ScY₂Al (space group P4/mmm) by HSE06 => volume 26.7 Å³ per atom
ZnPt₃V₂ (space group P4/mmm), -1.5% uniaxial strain along [001] by SevenNet-l3i5 (machine-learned potential) => volume 14.3 Å³ per atom
SnZn₂Te₄ (space group I-4) by LDA => elastic constant C33 55.54 GPa, elastic constant C44 27.87 GPa, Poisson's ratio (Hill average) 0.259, longitudinal speed of sound in a polycrystal 3.327 km/s, transverse speed of sound in a polycrystal 1.896 km/s, elastic Debye temperature 201.5 K
CdZnHgMgTe₄ (space group Cm), -1% biaxial strain in the (010) plane by r2SCAN => lowest optical phonon at the zone centre (negative if imaginary) 23.37 cm⁻¹
In₄PAs₂Sb (space group R3m) by PBEsol => volume 29.0 Å³ per atom
In₆N₂P₂SbAs (space group P1) by r²SCAN+SOC => calculated band gap 0.00 eV
half-Heusler IrNbGe by LDA => bulk modulus 217 GPa
V₂WS₅Te (space group Cm), on the lattice of WMo2S5Te by r2SCAN => density of states within about 0.2 eV of the Fermi level 0.326 states/eV per atom, spin polarisation near the Fermi level -31.26 %, largest spin moment on one atom 0.878 μB
Ga₂RbKTe₄ (space group I422) by SCAN+rVV10 => calculated band gap 0.96 eV
β-HfBaP₂O₈, -1.5% biaxial strain in the (0001) plane by PBEsol => energy relative to the unstrained cell 4.780 meV/atom, mean in-plane stress, positive in tension -3.477 GPa
HfAu₂Rb₂S₄ (space group C222), on the lattice of Rb2Ag2HfS4 by PBEsol => lowest optical phonon at the zone centre (negative if imaginary) 13.76 cm⁻¹
Li2InGaSe4 (space group I-4) by r2SCAN => hole mass (harmonic mean over directions) 0.532 m_e
Pt₄SSe₇ (space group P3m1) by BEEF-vdW (remark: doubtful: it relaxed to a cell whose proportions differ from the given one's by over 8%) => energy of formation -0.34 eV per atom
In₃GaN₄ (space group Pmn2₁) by r2SCAN => lattice constant a 6.905 Å, lattice constant b 5.981 Å, lattice constant c 5.585 Å, density 6.770 g/cm³, mean distance to the nearest neighbour 2.027 Å
vanadium(IV) oxide(R), at 2.5 GPa by PBEsol (remark: without LO-TO splitting) => top optical phonon 710 cm⁻¹ [lab value: VO2 (low-temperature phase, P21/c) at ambient pressure: highest zone-centre phonon 710 cm⁻¹ (infrared-active, E perpendicular to a_m, infrared spectroscopy)]
NiSi (nickel monosilicide) (space group I4₁/amd) by PBEsol => resistivity times mean free path, ρλ (in the basal plane) 7.382 10⁻¹⁶ Ω m², resistivity times mean free path, ρλ (along c) 9.976 10⁻¹⁶ Ω m²
MgNaRbO₂ (space group C2/c), +3% biaxial strain in the (001) plane by GW (G0W0 from HSE06) => calculated band gap 5.22 eV
Bi₂InCa (space group C2/m) by PET-MAD-S 1.6 (machine-learned potential) => highest zone-centre vibration of the computed cell 153.4 cm⁻¹
InMg₂Rh₃ (space group P4/mmm) by HSE06 => density of states within about 0.2 eV of the Fermi level 0.324 states/eV per atom
SrLi₂Se₂ (space group P-3m1) by PBEsol => bulk modulus 40 GPa
BaSrZr2O6 (space group Imm2), on the lattice of BaSrPb2O6 by r2SCAN (remark: without LO-TO splitting) => top optical phonon 734 cm⁻¹
Ba2NiCu (space group R3m) by HSE06 (remark: doubtful: it includes the strain energy of another functional's geometry) => energy of formation -0.02 eV per atom
CdSiBi2 (space group I-42d), -1% uniaxial strain along [100] by LDA => lowest optical phonon at the zone centre (negative if imaginary) 17.89 cm⁻¹
MgZnO2 (space group P4/mmm) by HSE06 => calculated smallest direct gap 4.669 eV [lab value: MgZnO2 (alloy, P63mc): band gap 4.5 eV (film)]
Al₈As₅Sb₃ (space group R3m) by PBEsol => bulk modulus 63 GPa
InAlGa₂P₄ (space group Cm) by PBEsol (remark: doubtful) => static permittivity 13.9
PdTi₂Si₂ (space group Immm) by LDA => density of states within about 0.2 eV of the Fermi level 0.730 states/eV per atom
tetragonal SiS2 (space group I-42d), +1.6% biaxial strain in the (001) plane, other dimensions held by r2SCAN => mean distance to the nearest neighbour 2.141 Å, shortest distance from S to its first shell of neighbours 2.141 Å, longest distance from S to its first shell of neighbours 2.141 Å
CoFe₂Mn (space group I4/mmm) by MEAM (force field) => lowest optical phonon at the zone centre (negative if imaginary) 169.4 cm⁻¹
CSi₃ (space group P-6m2) by PBEsol => lowest optical phonon at the zone centre (negative if imaginary) 67.25 cm⁻¹
HgCd₃S₂Te₂ (space group P3m1), +2% uniaxial strain along [0001] by AM05 => calculated band gap 0.00 eV
Mg₄NaPAs₂ (space group P4/mmm) by PBEsol => mean electron mass 0.38 electron masses